First-principles data

Task: estimate the r²SCAN+U result for orthorhombic Co$_{2}$Li$_{2}$O$_{12}$S$_{3}$ (Pbcn).
Answer: calculated band-gap energy 3.7 eV

Q: What does GW (G0W0 from HSE06) give for orthorhombic CdK$_{4}$O$_{3}$ (Imm2)?
A: The calculated band-gap energy is 3.6 eV.

Q: What does HSE06+D3 give for Ti2OSe2 (P63/m)?
A: The calculated band-gap energy is 0.5 eV.

Task: estimate the HSE06 result for cubic ordered In$_{0.25}$Al$_{0.75}$As (P$\bar{4}$3m).
Answer: calculated band-gap energy 2.2 eV

Task: estimate the r²SCAN+rVV10 result for tetragonal CN$_{3}$Ta (P4$_{2}$/m).
Answer: calculated band-gap energy 1.3 eV

Q: What does r2SCAN give for orthorhombic HfK$_{5}$NO$_{3}$ (Pbca)?
A: The calculated band-gap energy is 1.5 eV.

Task: estimate the r2SCAN result for trigonal GaGe$_{2}$Te (P$\bar{3}$m1).
Answer: calculated band-gap energy 0.6 eV

Q: What does r²SCAN+rVV10 give for orthorhombic O$_{2}$P (Pmn2$_{1}$)?
A: The calculated band-gap energy is 5.2 eV.

Task: estimate the r2SCAN result for rhombohedral CaGaSb$_{2}$ (R$\bar{3}$m).
Answer: calculated band-gap energy 0.0 eV

Task: estimate the HSE06 result for tetragonal Ca$_{2}$GaN$_{4}$P (I$\bar{4}$).
Answer: calculated band-gap energy 5.0 eV

Q: What does HSE06 give for cubic germanium telluride (Fm$\bar{3}$m)?
A: The calculated band-gap energy is 0.4 eV.
In experiments on GeTe (R3m), the optical gap is 0.8 eV (crystalline, approximate absorption edge, probably Burstein-shifted above the true gap).

Task: estimate the HSE06 result for monoclinic copper disulfide (CuS$_{2}$) (P2/m).
Answer: calculated band-gap energy 0.0 eV
Experimentally, CuS2 (Pa-3) has a band gap of 0 eV (a metal, no gap).

Task: estimate the r²SCAN+U result for rhombohedral CoCuInO$_{4}$ (R3m).
Answer: calculated band-gap energy 0.0 eV

Q: What does HSE06 give for monoclinic MgO$_{5}$Zr$_{2}$ (C2/m)?
A: The calculated band-gap energy is 5.0 eV.

Task: estimate the r2SCAN result for tetragonal AlSi (I4/mmm).
Answer: calculated band-gap energy 0.0 eV

Q: What does HSE06 give for ZnMnO2 (P3m1)?
A: The calculated band-gap energy is 1.7 eV.